Formula & Space group & Case & measured & Method & Remark & Result \\
\hline
In$_2$SiO$_5$ & No. 62 & - & - & DFT-PBEsol & - & V/N 13 Å^3/atom \\
Mg2RuCu & P4/mmm & +3% biaxial strain in the (110) plane & - & DFT (LDA) & - & density of states N(E) averaged over approximately E$_F$ ± 0.2 eV 0.456 states/eV per atom; mean carrier speed at the Fermi energy 4.406 10⁵ m/s; strain energy 14.21 meV/atom; average of the two in-plane principal stresses (tension taken as positive) 5.574 GPa \\
WOs2Ga & P4/mmm & - & - & DFT-PBEsol & - & formation energy 0.0 eV per atom \\
SnZrSe$_2$S$_2$ & No. 81 & under 4.5 GPa & - & DFT-PBEsol & doubtful & orientationally averaged effective hole mass (harmonic average) 0.668 mₑ \\
La$_7$O$_5$F$_{11}$ & No. 5 & - & - & SevenNet-l3i5 (machine-learned potential) & - & lowest zone-centre optic mode frequency (negative when imaginary) -30.70 cm⁻¹ \\
MgCaRb$_2$Sb$_2$ & No. 115 & - & - & evGW0@r2SCAN & - & calculated direct gap E$_g$,dir 2.267 eV \\
B$_6$P$_5$As & No. 8 & shear strain of +2.25% between the [001] and [010] directions & - & DFT-PBEsol & - & orientationally averaged effective hole mass (harmonic average) 0.273 mₑ; strain energy 3.046 meV/atom; shearing stress 3.639 GPa \\
TlI-type tin(II) sulfide & - & -1.6% [010] uniaxial strain & unstrained SnS (Pnma): volume 24.31 Å³/atom (diffraction) & rev-vdW-DF2 & - & V/N 24 Å^3/atom \\